When RaAg2GeS4 in I222, #23 is calculated with DFT-r2SCAN, the energy of the next band above the CBM at the same k-point, relative to the CBM is 1.92 eV, the smallest separation ΔE_min to the next band for near-edge hole states is 1.40 eV, the minimum eigenvalue of the hole effective-mass tensor is 0.45 mₑ, the largest principal effective mass of holes is 0.68 mₑ, the energy separation between the VBM and the opposite-spin valence band edge is 0.00 eV and the energy separation to the next band at the valence band maximum is 1.50 eV.
When Ga2SbP in I-42d is calculated with DFT-r2SCAN, the G-modulus is 45 GPa and the elastic modulus is 110 GPa.
When SrCa3Al3Si5 in P3m1, #156 is calculated with DFT-r2SCAN, the B_0 is 57 GPa.
When Cs3BiTe3 in C2/c, #15 is calculated with r2SCAN+rVV10, the G-modulus is 4 GPa and the elastic modulus is 11 GPa.
We ran DFT-r2SCAN on the (110) Be2GeSiN4 surface in Pmc21, #26 and found that its surface formation energy is 2.71 J m⁻².
When Ac8Sn4O3 in Pmm2, #25 is calculated with DFT-r2SCAN, the enthalpy of formation is -1.72 eV per atom.
We ran DFT-r2SCAN on MgSi3C2N2 in Pmn21, #31 and found that its mean atomic volume is 10.4 Å³/atom.
When Zn2GaPN4 in I-42m, #121 is calculated with DFT-HSE06, the magnetization M is 0.00 μB per atom.
We ran DFT-r2SCAN on KVWO6 in Cc, #9 and found that its calculated density is 4.65 g cm⁻³, its energy above the convex hull of competing phases is 16 meV atom⁻¹ and its cohesive energy E_c is 5.81 eV per atom.
When Be2PH in R-3m, #166 (element: P) is calculated with r2SCAN-L, the mean ³¹P NMR shielding constant is 808 ppm and the site-to-site variation in ³¹P NMR shielding is 0 ppm.
We ran DFT-r2SCAN on MgHf3N4 in Pm-3m, #221 (wavelength: 633, thickness: 10) and found that its CIELAB red–green component is -13, its b* value is 39, its chroma in the L*a*b* color space is 41, its integrated solar absorptance A_sol of an optically flat surface is 31 %, its luminous transmittance in daylight (10 nm film) is 69 % and its width of the photon-energy range with indefinite permittivity is 0.00 eV.
We ran r2SCAN, on the structure from r2SCAN, of the electrons alone, at long wavelengths on In3Ga2Al5Sb8As2 in P1 and found that its n (r²SCAN) is 3.448 and its r2SCAN birefringence is 0.039.
We ran DFT-r2SCAN on the (110) half-Heusler LiAlGe surface and found that its workfunction is 3.84 eV.
We ran DFT-PBEsol on ZrAl3C3 in P63/mmc, #194 and found that its calculated density is 4.26 g cm⁻³, its energy above the convex hull of competing phases is 15 meV atom⁻¹ and its N(E_F) is 0.14 per eV per atom.
When tin monoxide in Pca21, #29 is calculated with r2SCAN+rVV10, the mean atomic volume is 19.0 Å³/atom. In experiments on SnO (P4/nmm), the volume is 17.46 Å³/atom (diffraction).
When MnTiN2 in I-42d, #122 is calculated with DFT-r2SCAN, the mean atomic volume is 12.0 Å³/atom.
When 1T-titanium ditelluride is calculated with DFT-r2SCAN, the enthalpy of formation is -0.83 eV per atom. As measured, it has a formation enthalpy of -50.9 kcal/mol.
When La2ZnSiO6 in P-1, #2 is calculated with DFT-PBEsol, the G-modulus is 32 GPa and the elastic modulus is 84 GPa.
When Cd2In3AlGe2P8 in P-4 is calculated with DFT-HSE06, the calculated density is 4.39 g cm⁻³.
We ran DFT-r2SCAN on K2TaWO6 in Fm-3m, #225 and found that its enthalpy of formation is -2.62 eV per atom.
We ran r2SCAN+U, harmonic on VBO4 in P3121, #152 (element: V) and found that its square root of the one-axis MSD of vanadium atoms at 298 K calculated with r²SCAN+U is 0.077 Å.
When Y4C3 in I-43d, #220 is calculated with DFT-HSE06, the minimum vertical separation between the two lowest conduction bands near the CBM (HSE06, up to 5 eV) is 0.00 eV and the limited conduction-band DOS effective mass from HSE06 is 0.71 mₑ.
When Na3BiSb2Se6 in P-1, #2 is calculated with DFT-r2SCAN (remark: without LO-TO splitting), the top zone-centre optical mode is 203 cm-1.
We ran DFT-r2SCAN on SrRh2O4 in P2/c, #13 and found that its enthalpy of formation is -1.59 eV per atom.